Computed values

According to MS-PBEl, Sc<sub>2</sub>PN (P4/mmm) has a V/N of 15.6 Å^3/atom.
At the DFT-PBEsol level, gallium zirconium nitride (GaZrN<sub>2</sub>) (C2/m) shows a V/N of 11.2 Å^3/atom.
According to DD-RSH-CAM+SOC, ordered CaZn<sub>1.5</sub>Cd<sub>0.5</sub>Se<sub>2</sub>Te (P1) has a theoretical band gap E<sub>g</sub> of 2.27 eV.
At the DFT-PBEsol level, ordered Zr<sub>0.75</sub>Hf<sub>0.25</sub>N (Pmm2) shows a lowest optical phonon frequency at Γ (imaginary shown as negative) of 152.2 1/cm, an EPC constant λ of 0.350 and an electronic MFP λ<sub>e</sub> (T = 300 K) of 9.733 nm.
According to DFT-PBEsol, titanium tungsten chromium carbide (TiWCrC<sub>3</sub>) (P3m1) (remark: without LO-TO splitting) has a maximum zone-center phonon frequency (no LO-TO splitting) of 688 1/cm.
According to PET-MAD-S 1.6 (machine-learned potential), CdZn<sub>2</sub>SeTe<sub>2</sub> (P3m1) (remark: without LO-TO splitting) has a maximum zone-center phonon frequency (no LO-TO splitting) of 215 1/cm.
According to DFT-HSE06, BeCu2Cl4 (I-42m) (at 4 GPa) has a theoretical smallest direct gap of 4.154 eV.
Experimentally, InSe (R3m) has a band gap of 1.25 eV (γ, single crystal, 298 K, PL peak energy, exfoliated multilayer flake about 20 nm thick, photoluminescence). According to r2SCANh, gamma-InSe (R3m) has a theoretical band gap E<sub>g</sub> of 1.25 eV.
When FeB4 (Pnnm) is measured, the volume is 7.28 Å³/atom (diffraction). According to SOGGA, iron tetraboride (FeB<sub>4</sub>) (Pnnm) has a V/N of 7.0 Å^3/atom.
At the DFT-PBEsol level, ScGaAl2N4 (Cmmm) (+1.5% uniaxial strain along [100], other dimensions held) shows a lowest optical phonon frequency at Γ (imaginary shown as negative) of 164.8 1/cm.
At the SOGGA level, monoclinic aluminium niobate (+2% equibiaxial strain in (001)) shows a theoretical band gap E<sub>g</sub> of 3.52 eV.
According to DFT-HSE06, Ti2Zn2Sn (Cmmm) has a Debye temperature (elastic) of 394.9 K.
According to DFT-r2SCAN, Au (Im-3m) has a N(E) within ~0.4 eV of E<sub>F</sub> of 0.266 states/eV per atom.
According to DFT (LDA), Ga<sub>4</sub>NP<sub>2</sub>Bi (R3m) (remark: doubtful: it includes the strain energy of another functional's geometry) has an E<sub>form</sub> of -0.08 eV atom⁻¹.
According to DFT-r2SCAN, VSe (P63/mmc) (-2.4% biaxial strain in the (0001) plane) (remark: not the ground state) has an ε<sub>zz</sub> (z normal to the (0001) plane) of 1.998 %.
Experimentally, BaF2 (Fm-3m) has a smallest direct gap of 11.0 eV (far-UV reflectance). At the DFT-HSE06 level, cubic barium fluoride (initial structure: C2/m) shows a theoretical smallest direct gap of 8.875 eV and an energy relative to the fluorite phase of 0.000 meV atom⁻¹.
At the DFT-PBEsol level, lutetium aluminum gallium nitride (Lu<sub>2</sub>Al<sub>2</sub>GaN<sub>5</sub>) (R-3m) (uniaxial strain ε = -2.4% along [1-100]) shows a lowest optical phonon frequency at Γ (imaginary shown as negative) of 58.67 1/cm, a relative permittivity ε<sub>r</sub> (electronic contribution, averaged over directions) of 8.046 and a n<sub>∞</sub> (orientational average) of 2.837.
According to r2SCAN+SOC, W7Ru (C2/m) has an E<sub>form</sub> of 0.10 eV atom⁻¹.
According to DFT-r2SCAN, ZrTi2Ni3Si3 (P3m1) (+1.5% biaxial strain in the (0001) plane) has an ε<sub>zz</sub> (z normal to the (0001) plane) of -0.964 %.
According to SevenNet-0+D3(BJ) (machine-learned potential), BaSr<sub>4</sub>N<sub>2</sub>S<sub>2</sub> (C2/m) has an E<sub>form</sub> of -1.29 eV atom⁻¹.
At the DFT-PBEsol level, ordered Ga<sub>0.8</sub>Al<sub>0.2</sub>P<sub>0.6</sub>As<sub>0.4</sub> (R3m) shows a polycrystalline transverse sound velocity of 3.324 km/s and a Debye temperature (elastic) of 397.1 K.
According to MS-B86bl, niobium aluminum nitride (Nb<sub>2</sub>AlN) (R-3m) has a N(E) within ~0.2 eV of E<sub>F</sub> of 0.677 states/eV per atom and an average Fermi velocity of 2.674 10⁵ m/s.
Measurements on MnNi (P4/mmm) find a volume of 11.89 Å³/atom (diffraction). At the MEAM (force field) level, the Mn-Ni compound MnNi (Pmmn) shows a V/N of 11.7 Å^3/atom.
According to HSEsol, zirconium dialuminide (ZrAl<sub>2</sub>) (P6/mmm) (uniaxial strain ε = -4.5% along [1-100]) has a N(E) within ~0.2 eV of E<sub>F</sub> of 0.261 states/eV per atom, an average Fermi velocity of 8.831 10⁵ m/s and a stress along the uniaxial loading direction (positive for tension) of -7.837 GPa.
At the DFT-r2SCAN level, TaW2Nb (Immm) shows a lattice parameter along the a axis of 3.224 Å, a length of lattice vector b of 4.579 Å, a c lattice constant of 9.081 Å, a density ρ of 15.89 g/cm^3, an average distance from each atom to its closest neighbor of 2.780 Å and an average distance between Nb and its 8 nearest neighbours of 2.787 Å.
At the DFT-r2SCAN level, HgPb2Sn2Te5 (Imm2) shows a N(E) within ~0.2 eV of E<sub>F</sub> of 0.247 states/eV per atom.
At the DFT-PBEsol level, yttrium silver oxide (YAgO<sub>2</sub>) (P6<sub>3</sub>/mmc) (pressure: 16 GPa) shows a lowest optical phonon frequency at Γ (imaginary shown as negative) of -29.23 1/cm, a relative permittivity ε<sub>r</sub> (electronic contribution, averaged over directions) of 5.489, a n<sub>∞</sub> (orientational average) of 2.343 and a n<sub>e</sub> − n<sub>o</sub> of -0.134.
At the DFT-r2SCAN level, ordered Zr<sub>0.5</sub>Hf<sub>0.5</sub>Ru (P4/mmm) shows an intrinsic resistivity at 300 K of 6.6 μΩ·cm.
According to RPA@PBEsol, Ti2CrN (R-3m) (remark: doubtful: it includes the strain energy of another functional's geometry) has an E<sub>form</sub> of -0.77 eV atom⁻¹.
According to PET-MAD-S 1.6 (machine-learned potential), SnCN<sub>2</sub> (P6<sub>3</sub>/mmc) has a V/N of 16.5 Å^3/atom.
According to SevenNet-l3i5 (machine-learned potential), Ge2Sn4Se5Te (P3m1) (-1.5% biaxial strain in the (11-20) plane, other dimensions held) has a strain energy of 3.291 meV atom⁻¹ and a half-trace of the in-plane stress tensor (compression negative) of -1.325 GPa.
According to DFT-HSE06, tin selenide (Sn<sub>5</sub>Se<sub>7</sub>) (C2/m) has an E<sub>form</sub> of -0.38 eV atom⁻¹.